Simulation summary

Within DD-r2SCANH with spin-orbit coupling, cubic perovskite caesium magnesium fluoride is found to have a theoretical band gap of 11.84 eV. Within DFT-HSE06, monoclinic GeI4Mg (P21/m) is found to have a theoretical band gap of 3.14 eV. CsAu2F7 (Cc) was studied in DFT-r2SCAN, where its theoretical band gap equals 2.50 eV. Within QSGW, NaPH2S4 (Fdd2) is found to have a theoretical band gap of 5.23 eV. Within DFT-HSE06, RbAgCrO4 (P-3m1) is found to have a theoretical band gap of 3.52 eV. monoclinic Cu2S3Te (Cc) was studied in DD-r2SCANH with spin-orbit coupling, where its theoretical band gap equals 1.25 eV. In the lab, Rh2S3 (Pbcn) shows a band gap of 0.8 eV (300 K, thermal activation). Within DFT-r2SCAN, Rh2S3 (R-3c) is found to have a theoretical band gap of 0.67 eV. As measured, CuSbSe2 (Pnma) has an optical gap of 1.04 eV (taken as an indirect gap, at an unstated temperature, by diffuse reflectance, on a powder). příbramite (copper antimony diselenide) was studied in DFT-HSE06, where its theoretical band gap equals 0.88 eV. HfClF3 (Cmcm) was studied in rev-vdW-DF2, where its theoretical band gap equals 3.31 eV. Within DFT-HSE06, Cs4ZrTe3Se (Pnma) is found to have a theoretical band gap of 3.10 eV. cubic InPd2Y (Fm-3m) was studied in DFT-PBEsol, where its theoretical band gap equals 0.00 eV. Within DFT-HSE06, tetragonal Ga2MgN4Si (I-42m) is found to have a theoretical band gap of 4.21 eV. monoclinic AsKS2 (C2/c) was studied in rev-vdW-DF2, where its theoretical band gap equals 1.67 eV. WTeO5 (Cc) was studied in DFT-HSE06, where its theoretical band gap equals 3.46 eV. Within DFT-HSE06, monoclinic lithium metahafnate (Li2HfO3) (C2/c) is found to have a theoretical band gap of 6.06 eV. ZrMoGe (Pnma) was studied in DFT-r2SCAN, where its theoretical band gap equals 0.00 eV. Within DFT-HSE06, monoclinic LiNO2W (Cc) is found to have a theoretical band gap of 2.84 eV. Within DFT-r2SCAN, orthorhombic BiO12Pa3Y2 (Cmmm) is found to have a theoretical band gap of 1.93 eV. orthorhombic GeMgRh (Pnma) was studied in DFT-r2SCAN, where its theoretical band gap equals 0.00 eV. tetragonal Cd2I2Te (I-4m2) was studied in DFT-HSE06, where its theoretical band gap equals 2.44 eV. KNbS2 (P63/mmc) was studied in HSE06 with spin-orbit coupling, where its theoretical band gap equals 1.36 eV. orthorhombic BiMo2O8Tl (I222) was studied in G0W0 with spin-orbit coupling, where its theoretical band gap equals 3.86 eV. rhombohedral CdO6TeZn2 (R3) was studied in G0W0 with spin-orbit coupling, where its theoretical band gap equals 3.21 eV. When LaPt2 (Fd-3m) is measured, the band gap is 0 eV (a metal, no gap). cubic Laves phase LaPt2 was studied in r2SCAN+rVV10, where its theoretical band gap equals 0.00 eV. Within DFT-HSE06, rhombohedral Br3Cs3I6Sb2 (R3m) is found to have a theoretical band gap of 2.26 eV. monoclinic BaC (C2/m) was studied in r2SCAN+rVV10, where its theoretical band gap equals 0.00 eV. Ba2SbI (R-3m) was studied in DFT-HSE06, where its theoretical band gap equals 1.53 eV. Within DFT-HSE06, monoclinic Cs2SSeTe (Cc) is found to have a theoretical band gap of 1.81 eV. Within DFT-HSE06, cubic perovskite CsCaF3 (Pm-3m) is found to have a theoretical band gap of 9.12 eV. When AgCd2GaSe4 (Pmn21) is measured, the band gap is 1.7 eV (293 K, optical absorption edge). wurtz-stannite AgCd2GaSe4 was studied in DFT-HSE06, where its theoretical band gap equals 1.53 eV. cubic Cl2KTl (Fm-3m) was studied in DFT-HSE06, where its theoretical band gap equals 4.72 eV. trigonal LiLuN2Sr (P3m1) was studied in DFT-r2SCAN, where its theoretical band gap equals 2.69 eV.